{"formula": "Al2Mg2Te2S3", "sg": "#164", "xc": "r2SCAN+rVV10", "density [g/cm³]": 3.49, "energy above competing phases [meV/atom]": 34, "cohesive energy [eV/atom]": 3.98}
{"formula": "TcCu16Y7O32", "sg": "#5", "xc": "r2SCAN+U", "shear modulus [GPa]": 73, "Young's modulus [GPa]": 192}
{"formula": "CaUSb2", "sg": "R-3m", "xc": "r2SCAN", "volume [Å³ per atom]": 32.0}
{"formula": "Ir4Zr3Si4", "sg": "#71", "xc": "r2SCAN", "volume [Å³ per atom]": 15.8}
{"formula": "PbRh", "sg": "#191", "xc": "r2SCAN", "energy of formation [eV per atom]": -0.15, "experimental value": "formation enthalpy -33 kJ/mol (high-temperature direct synthesis calorimetry)"}
{"formula": "Ti27N28", "sg": "#164", "xc": "r2SCAN", "volume [Å³ per atom]": 9.5}
{"formula": "Mo7TaN12", "sg": "#8", "case": "(112) surface plane", "xc": "r2SCAN", "surface energy [J/m²]": 1.97}
{"formula": "HfZnN2", "sg": "#6", "xc": "r2SCAN", "density [g/cm³]": 9.02, "energy above competing phases [meV/atom]": 40, "cohesive energy [eV/atom]": 5.49}
{"formula": "Ga5Mo2NbTi3Ge7", "sg": "#5", "xc": "OFR2", "density [g/cm³]": 7.68, "states at Fermi level [per eV per atom]": 0.38}
{"formula": "ScTi2B6", "sg": "R-3m", "xc": "r2SCAN", "energy of formation [eV per atom]": -1.03}
{"formula": "Nb4Mg3O12F2", "sg": "#15", "xc": "DD-r2SCANH with spin-orbit coupling", "calculated band gap [eV]": 6.24}
{"formula": "IrOs", "sg": "#164", "xc": "r2SCAN", "volume [Å³ per atom]": 14.1}